Simulation summary

When a (0 0 1)-oriented surface of In5 Ir2 (space group C2/c) (3.8 Å thick film) is calculated with DFT-r2SCAN, the DOS within ~0.2 eV of E$_{F}$ is 0.572 states/eV per atom.
When a (0 1 0)-oriented surface of Cu1 Sc3 (space group Immm) (9.5 Å thick film) is calculated with DFT-HSE06, the DOS within ~0.2 eV of E$_{F}$ is 1.111 states/eV per atom.
In experiments on Co1 Pt3 (Pm-3m), the ordered moment is 1.64 μB (for Co, polarized neutron diffraction). When Co1 Pt3 (space group R$\bar{3}$m) is calculated with mBEEF, the DOS within ~0.2 eV of E$_{F}$ is 1.067 states/eV per atom, the ⟨v$_{F}$⟩ is 4.229 10⁵ m/s, the spin polarization P close to the Fermi level is -14.53 % and the maximum local spin moment is 2.112 μ_B.
When a (1 0 1)-oriented surface of Hf3 Zn2 (space group P4/mmm) (12.7 Å thick film) is calculated with DFT-PBEsol, the DOS within ~0.2 eV of E$_{F}$ is 0.844 states/eV per atom.
When a (0001)-oriented surface of Pt1 Rh2 (space group P$\bar{3}$m1) (13.2 Å thick film) is calculated with optB86b-vdW, the DOS within ~0.2 eV of E$_{F}$ is 1.805 states/eV per atom.
When a (010)-oriented film of Ag1 Ca1 Ge2 (~8 Å thick, indexed on the ordered crystal's axes) is calculated with v2-sregTM, the DOS within ~0.2 eV of E$_{F}$ is 0.451 states/eV per atom.
When a (0 0 1)-oriented surface of Au4 Si1 (space group C222$_{1}$) (3.9 Å thick film) is calculated with DFT-PBEsol, the DOS within ~0.2 eV of E$_{F}$ is 0.281 states/eV per atom.
When a (1 1 0)-oriented surface of In4 Ni3 (space group C2/m) (7.8 Å thick film) is calculated with r2SCAN+rVV10 (remark: doubtful), the DOS within ~0.2 eV of E$_{F}$ is 0.672 states/eV per atom.
We ran vdW-DF-cx on a (0 0 1)-oriented surface of Rh3 W1 (space group Pmmn) (14.2 Å thick film) and found that its DOS within ~0.2 eV of E$_{F}$ is 1.028 states/eV per atom.
We ran DFT-PBEsol on Fe4 Ru1 V5 (space group P4/mmm) and found that its DOS within ~0.2 eV of E$_{F}$ is 1.272 states/eV per atom, its spin polarization P close to the Fermi level is 51.22 %, its VRH shear modulus G is 69.64 GPa, its Young's modulus (Voigt–Reuss–Hill average) is 190.5 GPa, its C11 is 323.2 GPa and its C12 is 204.1 GPa.
We ran rVV10 on a (0001)-oriented surface of Al3 Co1 (space group P6$_{3}$/mmc) (11.2 Å thick film) and found that its DOS within ~0.2 eV of E$_{F}$ is 0.599 states/eV per atom.
When the (110) surface of Mg3Sc4Cu (space group P4/mmm) (11.5 Å film) is calculated with DFT-PBEsol, the DOS within ~0.2 eV of E$_{F}$ is 1.336 states/eV per atom.
When a (11$\bar{2}$0)-oriented surface of Rh2 Ru1 (space group P$\bar{3}$m1) (5.3 Å thick film) is calculated with DFT-r2SCAN (remark: doubtful), the DOS within ~0.2 eV of E$_{F}$ is 1.653 states/eV per atom.
We ran DFT (LDA) on a (0 1 0)-oriented surface of Cu1 Ni3 Sn3 (space group Cm) (10.1 Å thick film) and found that its DOS within ~0.2 eV of E$_{F}$ is 0.692 states/eV per atom.
We ran DFT-PBEsol on Co2PtNi2 (space group I4/mmm) and found that its DOS within ~0.2 eV of E$_{F}$ is 1.172 states/eV per atom, its spin polarization P close to the Fermi level is -63.11 %, its VRH shear modulus G is 109.4 GPa, its Young's modulus (Voigt–Reuss–Hill average) is 285.3 GPa, its C11 is 430.5 GPa and its C12 is 119.7 GPa.
We ran DFT (LDA) on a (1 1 0)-oriented surface of Cr1 Rh1 Ti2 (space group P4/mmm) (10.6 Å thick film) and found that its DOS within ~0.2 eV of E$_{F}$ is 1.115 states/eV per atom, its spin polarization P close to the Fermi level is -4.59 % and its maximum local spin moment is 1.306 μ_B.